First-principles data

Ba2Cu3O4Cl2 (I4/mmm) | AM05 | spin moment at the Cu site 0.23 μ_B [measured: ordered moment = 0.61 μB (for Cu, the larger of two copper sites' nearly equal moments, at 5 K, by neutron diffraction, on a powder)]
strontium lithium nitridoaluminate (P-1, no. 2) | r²SCANh | calculated bandgap energy 4.14 eV [measured: optical gap = 4.7 eV]
Heusler Co2MnSi (Fm-3m) | r²SCANh | lattice parameter along the a axis 5.577 angstrom [measured: a = 5.654 Å (L21, 298 K)]
bixbyite indium sesquioxide | revPBE | ion-clamped dielectric constant 5.04 [measured: electronic permittivity = 3.95]